First-principles data

4H-silicon carbide, B dopant on a Si site next to the Si vacancy, hexagonal–hexagonal Si site pair, spin magnetic moment 3 μB at charge -2 and 2 μB at charge -3, in a higher-lying local minimum at charge -3 by HSE06 (remark: the spin is unsure; the pair isn't bound at some charges; such values missed their lab check) → luminescence band width at 0 K for capture of a hole by the defect with charge -3 0.38 eV
La2Ni2Zn (Immm), axes a < b < c by r2SCAN → cell parameter a 4.399 Å, b-axis lattice constant 5.483 Å, c-axis lattice parameter 8.437 Å; vs experiment: a = 4.381, b = 5.459, c = 8.605 Å (single crystal, single-crystal diffraction, on the paper's own axes)
amorphous indium gallium zinc oxide with an atomic ratio of In:Ga:Zn = 2:1:1, O atom (bonded to 1 In, 1 Ga and 1 Zn; 2.91 Å from the defect) at an O vacancy holding one H (charge -1; as H on metal; the missing O was bonded to 1 In and 2 Ga; nearest metals Ga at 1.9 Å, In at 2.0 Å, Ga at 2.7 Å, Zn at 3.1 Å and Zn at 3.3 Å) by r2SCAN (remark: such values missed their lab check; a learned potential made the glass; it may ionize in a larger cell; metals trap two of the electrons, and in HSE06 such forms are almost never as stable as charge +1) → C_Q (e²qQ/h) of ¹⁷O 5.29 MHz, electric field gradient asymmetry parameter 0.65
α-quartz SiO2 (P3221), As on Si's site next to a vacancy of O, charge 0, spin 1/2, about C1 symmetry, nucleus: Si with 3 O at 1.62 to 1.63 Å, with the most spin by PBEsol on HSE06 geometries → site spin magnetisation (Voronoi-cell integration) 0.482 electrons
gas-phase dissociation ReMe4 → ReMe3 + CH3 by r²SCAN-D4//ωB97X-D3(BJ) (remark: not checked against measurements) → dissociation energy at 0 K 2.57 eV
P-substituted 2H-WSe$_{2}$ (P63/mmc, 1.56% of Se replaced, N_P = 5.0×10²⁰ cm⁻³), layered bulk crystal, periodic neutral dopants, pristine r2SCAN+rVV10 cell, no SOC by r²SCAN on r²SCAN+rVV10 geometries (remark: not checked against measurements) → number of delocalised holes introduced per dopant 1
bulk NiF2 (P42/mnm), etch reaction NiF2(s) + 2 HCl(g) → NiCl2(g) + 2 HF(g) by r²SCAN+rVV10 → overall reaction energy, normalized per atom removed 2.39 eV
amorphous In-Ga-Zn oxide (In:Ga:Zn = 3:1:1), O atom (bonded to 3 In and 1 Zn at 2.04 to 2.20 Å), defect-free, quenched sample 1 by HSE06 on r²SCAN geometries (remark: such values missed their lab check; a learned potential made the glass) → C_Q (e²qQ/h) of ¹⁷O 1.76 MHz
monoclinic Nb$_{2}$Te$_{3}$ (No. 12), r2SCAN-relaxed structure, b < c < a by r²SCAN + Boltzmann transport with a constant mean free path (remark: not checked against measurements; without dispersion, so weakly bound layers or chains may lie too far apart) → transverse orbital magnetoresistance Δρ/ρ at Bλ = 100 T nm (averaged over three axes) 3.9 %, transverse orbital magnetoresistance Δρ/ρ at Bλ = 1000 T nm (averaged over three axes) 92 %, longitudinal Lorentz-force magnetoresistance Δρ/ρ$_{0}$ (three-axis mean, B × mean free path = 100 T nm) 2.4 %, longitudinal Lorentz-force magnetoresistance Δρ/ρ$_{0}$ (three-axis mean, B × mean free path = 1000 T nm) 41 %
CHC(ads) on O-precovered Rh(211) with an O areal density of 5.6 × 10^14 cm⁻², surface cell area 1.07 nm² by rev-vdW-DF2 (remark: this method missed its lab check on clean surfaces; the search may have missed a lower arrangement of the layer) → ΔE$_{form}$ (ref. CH$_{4}$(g) and H$_{2}$(g)) 2.10 eV, change in adsorbate binding energy from the clean surface (positive = weakened, negative = strengthened) 0.61 eV
HCOOH adsorbed on bare monoclinic WO3(001), coverage 0.92 per nm², intact by rev-vdW-DF2//r²SCAN+rVV10 → adsorption energy E$_{ads}$ (negative = exothermic) -1.08 eV
diamond cubic Si (Fd-3m), Ge on Si's site, neutral by r²SCAN + T-matrix and Boltzmann transport (remark: this method missed its lab check) → lattice thermal conductivity at room temperature for a defect concentration of 1 × 10¹⁷ cm⁻³ 165 W/(m·K), lattice thermal conductivity κ$_{L}$ (300 K, 1e18 defects/cm³) 163 W/(m·K), lattice thermal conductivity κ$_{l}$ (300 K, 1e19 defects/cm³) 149 W/(m·K), κ$_{ph}$ (T = 300 K, N$_{def}$ = 1 × 10²⁰ cm⁻³) 102 W/(m·K), lattice thermal conductivity κ$_{L}$ (300 K, 1e21 defects/cm³) 44.0 W/(m·K)
Co(tmeda) adsorbed on Co/Si-terminated CoSi2(110), tmeda: tetramethylethylenediamine by rev-vdW-DF2 → adsorbate net charge from Bader charge analysis 0.15 e, adsorption-induced work function change at a coverage of one adsorbate per 1.21 nm² -1.56 eV, harmonic ν$_{max}$ of the adsorbate 3033 cm^-1
one Cu atom on a free-standing octahedral (1T) PtSe$_{2}$ monolayer missing one Se atom from the upper face and a nearest Se atom from the lower face, at the top of the penetration barrier by r²SCAN+rVV10 → ΔE$_{def}$(sheet) 0.75 eV
N2 adsorbed on fluorinated monoclinic HfO2(-111), with 18.3 F per nm², coverage 0.76 per nm², intact by r²SCAN+rVV10 (remark: the surface is metastable, as it has a lower form) → slab deformation energy 0.06 eV, E(adsorbate in adsorbed geometry) − E(relaxed free adsorbate) 0.00 eV, adsorbate-surface interaction energy E$_{int}$ at the adsorbed geometry -0.28 eV, nonlocal correlation contribution to the adsorption energy (dispersion) -0.14 eV, adsorption ΔZPE 0.04 eV, highest-frequency harmonic mode of the adsorbate 2440 cm^-1
(0001) surface of β-Si$_{3}$N$_{4}$ with NH$_{2}$ and NH coverages of 6.0 and 6.0 nm⁻², surface N atom (bonded to 2 H and Si, and to In of the adsorbate; donating an H bond to N; level with the adsorbate-free surface's top heavy atom) beside intact adsorbed InMe3, areal coverage of 0.67 per square nanometer by PBEsol ΔSCF on r²SCAN+rVV10 geometries (remark: its lab check passed, but had no case like this) → N 1s XPS peak position on a binding-energy scale zeroed at the adsorbate-free surface's vacuum level and calibrated with one measured line 402.37 eV, N 1s binding energy shift relative to the substrate peak 1.82 eV
orthorhombic dinickel silicide (Ni$_{2}$Si) (No. 62), O$_{i}$ migration by PBEsol on rescaled r²SCAN geometries (remark: not checked against measurements) → classical (001) in-plane migration barrier (no ZPE) 1.25 eV, E$_{m}$ in the (001) plane (incl. r2SCAN ZPE) 1.26 eV
Σ11 (7 7 10)/(1 1 14)[1-10] asymmetric tilt grain boundary in bcc W by r2SCAN (remark: this method missed its lab check) → GB energy 2.775 J/m², grain-boundary free volume per unit area 0.32 Å
an O vacancy near the interface of Si4O5N2 on Si(001), 0.3 Å into the amorphous Si4O5N2 from interface 1, at a site bonded to 2 Si by TASK (remark: one site in one model; shallow levels aren't counted) → stable charge state throughout the Si band gap 0.00 e
gas-phase dissociative ionization e⁻ + Zn(OEt) → Zn⁺ + OEt + 2 e⁻ by CCSD(T)//ωB97X-D3(BJ) (remark: not checked against measurements; a structure keeps a stray imaginary mode) → E$_{th}$ (thermochemical, 0 K) 10.68 eV
dissociation of adsorbed AlH(CH$_{3}$)Br into Al(CH$_{3}$)Br* and H* on Al-terminated Al$_{3}$Ti(110) by harmonic transition-state theory on rev-vdW-DF2 (remark: this method missed its lab check on barriers) → base-10 logarithm of the forward reaction rate constant in s⁻¹ at 200 °C 11.8, base-10 logarithm of the forward reaction rate constant in s⁻¹ at 300 °C 12.0, base-10 logarithm of the forward reaction rate constant in s⁻¹ at 400 °C 12.2, 300 °C reverse rate constant per site at unit coverages, log10(k/s⁻¹) 11.8, log10 of the reactive sticking coefficient at 300 °C 0.0
wurtzite gallium nitride (No. 186), Be dopant on a Ga site next to an O dopant on a N site, charge 0, C3v symmetry, local vibrational mode: the 3rd highest of 4, 2-fold degenerate, in a phonon gap by r2SCAN (remark: its lab check passed, but had no case like this) → harmonic vibrational frequency 465 cm^-1, harmonic wavenumber after ¹⁶O → ¹⁸O isotopic substitution of the defect's oxygen 460 cm^-1
interstitial H in the GeO$_{2}$/Ge(001) interface region, 0.8 Å from interface 1 in a-GeO$_{2}$, bonded to 1 O for q = +1 and to 1 O for q = -1 by r2SCAN (remark: one site in one model; one charge is only metastable; the H stays a proton, with its electrons on the stack's own atoms; the same calculation in HSE06 missed its lab check) → trap energy E$_{T}$ − E$_{V}$ for the +1/0 transition, referenced to the Ge valence band 0.50 eV
[Pd(OH)$_{5}$(H$_{2}$O)]⁻ in aqueous solution, octahedrally coordinated, singlet spin state by ωB97M-V/SMD//B3LYP-D4 with no outer waters → intrinsic atomic orbital (IAO) charge of the Pd atom 1.65 e, average IAO charge per hydroxide ligand -0.56 e, IAO charge on the water ligand 0.16 e, charge of the most positive hydrogen atom in the intrinsic atomic orbital basis 0.437 e
amorphous indium gallium zinc oxide with an atomic ratio of In:Ga:Zn = 1:2:1, Ga atom (bonded to 4 O; 3.37 Å from the defect) at interstitial H (charge +1; as a hydroxyl; nearest metals Zn at 2.4 Å, In at 2.6 Å, In at 2.6 Å, Ga at 2.9 Å and Ga at 3.0 Å) by r2SCAN (remark: not checked against measurements; a learned potential made the glass; without the cell's charged background, about 0.2 eV higher per unit of positive charge; with the core hole its sign may differ) → Ga 1s binding energy shift in the initial-state approximation, relative to the Ga mean in the pristine film 0.29 eV, change in the atom's initial-state Ga 1s binding energy on introducing the defect 0.11 eV
gas-phase dissociation SiF(OMe)2 → Si(OMe)2 + F by PBE0-D3(BJ)//ωB97X-D3(BJ) (remark: not checked against measurements) → dissociation energy at 0 K 4.53 eV
Hf(MeCp)(NH) adsorbed on Hf/N-terminated HfN(100) by r²SCAN+rVV10//rev-vdW-DF2 (remark: the same calculation in rev-vdW-DF2 missed its lab check) → E$_{f}$ (vs. Hf(s), CH$_{4}$(g), NH$_{3}$(g), H$_{2}$(g)) 3.84 eV
InGaZnO$_{4}$ in the amorphous state, Zn atom (bonded to 5 O; 3.94 Å from the defect) at interstitial H (charge -1; as a hydroxyl; nearest metals Ga at 2.5 Å, Zn at 2.7 Å, In at 3.0 Å, In at 3.2 Å and Zn at 3.6 Å) by r2SCAN (remark: not checked against measurements; a learned potential made the glass; metals trap two of the electrons, and in HSE06 such forms are almost never as stable as charge +1; includes a lasting rearrangement of the glass; without the cell's charged background, about 0.2 eV higher per unit of positive charge; with the core hole its sign may differ) → Zn 1s binding energy shift in the initial-state approximation, relative to the Zn mean in the pristine film 0.44 eV, change in the atom's initial-state Zn 1s binding energy on introducing the defect 0.55 eV
the Si-terminated fluorite NiSi2(111) / C11b WSi2(110) junction, listed from the bottom up, matched at 4:3 surface cells, strained by up to 1.6%, close-packed rows parallel by PBEsol + SOC + Landauer transport (remark: the same calculation in r2SCAN missed its lab check on sharp joins of pure metals; an idealized interface; sensitive to the cell, as the crystal has few channels) → ASR (area-specific resistance) 6.03 fΩ m², mean electron reflection coefficient for incidence from the bottom NiSi$_{2}$ layer 83.9 %, mean backscattering probability for electrons from the upper WSi$_{2}$ 29.9 %, area-normalised Landauer conductance, G/A 0.09427 ×10¹⁵ S/m²
SiMe3F adsorbed on a free monolayer of MoS2, coverage 0.72 per nm², intact by r²SCAN+rVV10 → closest nonbonded contact between adsorbate F and surface S 3.26 Å
one Zn atom on a substrate-free 1H-MoSe$_{2}$ single layer with an isolated Se vacancy in the upper atomic plane of Se, at the top of the penetration barrier by r²SCAN+rVV10 → ΔE$_{def}$(sheet) 4.66 eV
reaction MoOCl4(g) + 7/2 SiH2I2(g) → MoSi2(s) + 5/6 SiCl4(g) + 2/3 SiClI3(g) + H2O(g) + 5 HI(g) by ωB97M(2) with measured sublimation enthalpies and rev-vdW-DF2's formation energy of the solid (remark: the same calculation in ωB97M-V missed its lab check) → ΔH$_{rxn}$(298 K) -2.04 eV